First-principles data

crystal & symmetry & system & theory & remark & conduction band minimum below the vacuum level [eV] & experiment \\
\hline
rhombohedral NiSO & No. 160 & sheet, layer number N = 1 & rev-vdW-DF2 & doubtful & 5.41 & - \\
trigonal InGaAlP$_3$(11$\bar{2}$0) surface & No. 156 & film thickness 4.0 Å & HSE06@PBE & - & 3.44 & - \\
BaBiO2Cl & Cmcm & (100) surface, 11.6 Å film & r2SCAN meta-GGA & - & 3.95 & - \\
trigonal InAl$_2$Sb$_3$(11$\bar{2}$0) surface & No. 156 & film thickness 8.8 Å & HSEsol & - & 3.98 & - \\
cubic GaP(110) surface & - & film thickness 13.5 Å & DFT (PBEsol) & - & 4.45 & electron affinity 3.74 eV ((110) face, photoemission ionisation energy less the band gap) \\
monoclinic GaAlS$_3$(010) surface & No. 12 & film thickness 5.4 Å & DFT (PBEsol) & doubtful: the cells may differ in a second way, such as a distortion that only some of them made, so their differences needn't come from the stated change & 4.18 & - \\
tetragonal InTe(100) surface & - & film thickness 4.3 Å & DFT (PBE) & - & 4.35 & - \\
W3S5Te & - & sheet & DFT (PBEsol) & doubtful & 3.31 & - \\
ilmenite-type MgSnO$_3$(11$\bar{2}$0) surface & No. 148 & film thickness 7.9 Å & DFT-LDA & - & 5.76 & - \\
rhombohedral InBP$_2$(11$\bar{2}$0) surface & No. 160 & film thickness 7.4 Å & DFT-LDA & - & 4.67 & - \\
orthorhombic SnGeSi(100) surface & No. 46 & H-terminated 6.2 Å slab & r2SCAN meta-GGA & - & 3.34 & - \\
In3P2Sb & P3m1 & (11-20) surface, 4.3 Å film & DFT-LDA & - & 3.71 & - \\